According to r²SCAN, ScRh3B (space group Pm-3m) has an average volume per atom of 13.8 Å³ per atom. Experimentally, it has a volume of 13.56 Å³/atom (diffraction).

At the DFT-LDA level, delafossite AlCuO2 (space group R-3m) (-3% biaxial strain in the (0001) plane, other dimensions held) shows an elastic strain energy of 23.09 meV atom⁻¹ and an average of the two in-plane principal stresses (tension taken as positive) of -13.75 GPa.

According to GGA-PBEsol, zinc-blende AsGa (+2.4% uniaxial strain along [110]) has a calculated minimum vertical band gap of 0.224 eV. In the lab, unstrained AsGa (F-43m) shows a band gap of 1.42 eV (298 K, direct).

According to GGA-PBEsol, delafossite AgInO2 (remark: doubtful: the gap is so narrow that the bands may be inverted) has a direction-averaged hole mass mh (harmonic mean) of 0.852 mₑ.

According to GGA-PBE, hexagonal ordered W0.5Mo0.5N (space group P-6m2) has an average volume per atom of 10.3 Å³ per atom.

According to GGA-PBEsol, orthorhombic ordered Nb0.5Ta0.5Mo (space group Cmmm) has a polycrystalline shear wave velocity of 2.631 km/s and a θD from elastic constants of 347.1 K.

According to PET-OMAD-S (machine-learned potential), cubic Na2O (space group Fm-3m) (-2% uniaxial strain along [001]) has an elastic strain energy of 1.734 meV atom⁻¹ and a longitudinal stress in uniaxial tension (+) or compression (−) of -1.953 GPa.

According to GGA-PBE, rock-salt FNa (remark: without LO-TO splitting) has a highest-frequency Γ mode without LO–TO splitting of 226 cm^-1. Experimentally, it has a highest zone-centre phonon of 250.5 cm⁻¹.

At the PET-MAD-S 1.6 (machine-learned potential) level, trigonal PdTe2 (space group P-3m1) shows an average volume per atom of 25.3 Å³ per atom. In the lab, PdTe2 (P-3m1) shows a volume of 23.90 Å³/atom (113 K, diffraction).

At the DFT-LDA level, antiperovskite CSc3Sn shows an average volume per atom of 17.4 Å³ per atom.

At the DFT-LDA level, tetragonal AlCuRh2 (space group P4/mmm) shows an elastic modulus C13 of 195.3 GPa, an elastic modulus C33 of 312.9 GPa, an elastic modulus C44 of 139.0 GPa, a polycrystalline Poisson's ratio ν (Hill average) of 0.326, a longitudinal acoustic velocity (polycrystalline average) of 6.036 km/s and a polycrystalline shear wave velocity of 3.068 km/s.

At the GGA-PBEsol level, antifluorite K2Te shows a K0 of 14 GPa.